Within DFT (r2SCAN), InSnF<sub>5</sub> [Immm] ((001) biaxial strain, ε<sub>∥</sub> = +1.5%, ε<sub>⊥</sub> = 0) is found to have an E<sub>strained</sub> − E<sub>unstrained</sub> of 2.798 meV atom⁻¹ and a mean in-plane stress σ<sub>∥</sub> (positive = tensile) of 1.386 GPa.
Within hybrid DFT (HSE06), ordered AlP<sub>0.25</sub>As<sub>0.75</sub> [R3m] ((0001) biaxial strain, ε<sub>∥</sub> = +2%, ε<sub>⊥</sub> = 0) is found to have a computed band gap of 2.1 eV.
Within PET-OMat-S (machine-learned potential), ZrNb<sub>3</sub>C<sub>2</sub>N<sub>2</sub> [P4/mmm] is found to have a V/N of 12 A^3/atom.
Within hybrid DFT (HSE06), ZrSiO4 [P63mc] is found to have a V/N of 23 A^3/atom. In the lab, ZrSiO4 (I41/amd) shows a volume of 10.88 Å³/atom (diffraction).
Ag<sub>2</sub>InBS<sub>4</sub> [I-4] was studied in r2SCAN+D3(BJ), where its V/N equals 20 A^3/atom.
Within PET-OMAD-S (machine-learned potential), Al3GaN2As2 [Amm2] is found to have an E<sub>form</sub> of -0.5 eV/atom.
Sc<sub>2</sub>O<sub>2</sub>S [P-3m1] was studied in DFT-PBEsol, where its E<sub>form</sub> equals -3.1 eV/atom. In experiments on Sc2O2S (hexagonal, P63/mmc), the formation enthalpy is -1828 kJ/mol (298 K).
ZrGeO<sub>4</sub> [I4<sub>1</sub>/amd] ((001) plane strained biaxially by -1%) was studied in optPBE-vdW, where its V/N equals 12 A^3/atom. Experiment gives unstrained ZrGeO4 (I41/a) a volume of 10.41 Å³/atom (diffraction).
InGa3NAs3 [Pm] was studied in SevenNet-0 (machine-learned potential), where its E<sub>form</sub> equals -0.1 eV/atom.
Within DFT (r2SCAN), ZrVSn [P4/nmm] is found to have a V/N of 20 A^3/atom.
Within DFT (r2SCAN), SrSn<sub>2</sub>S<sub>3</sub> [I4/mmm] (same cell size and shape as CaSn<sub>2</sub>S<sub>3</sub>) is found to have a median optical excitation energy of 2.078 eV.
Ba<sub>2</sub>BN<sub>2</sub>Cl [R-3m] was studied in hybrid DFT (HSE06), where its computed band gap equals 3.2 eV.
W<sub>2</sub>SnS<sub>3</sub>Se<sub>3</sub> [Cm] was studied in GW (G0W0@r2SCAN), where its computed smallest direct gap equals 0.801 eV.
LaZrPd<sub>2</sub>Ge<sub>2</sub> [P-3m1] (same cell size and shape as LaZrNi<sub>2</sub>Ge<sub>2</sub>) was studied in DFT-PBEsol, where its mean density of states in a window of roughly ±0.2 eV centred on E<sub>F</sub> equals 0.483 states/eV per atom.
GeSbTe<sub>3</sub> [R-3] was studied in SevenNet-l3i5+D3(BJ) (machine-learned potential), where its lowest zone-center optical phonon frequency (negative if imaginary) equals 38.76 1/cm.
Sr<sub>2</sub>SiS<sub>4</sub> [Ama2] was studied in DFT-PBEsol (remark: without LO-TO splitting), where its maximum zone-center phonon frequency (no LO-TO splitting) equals 522 1/cm.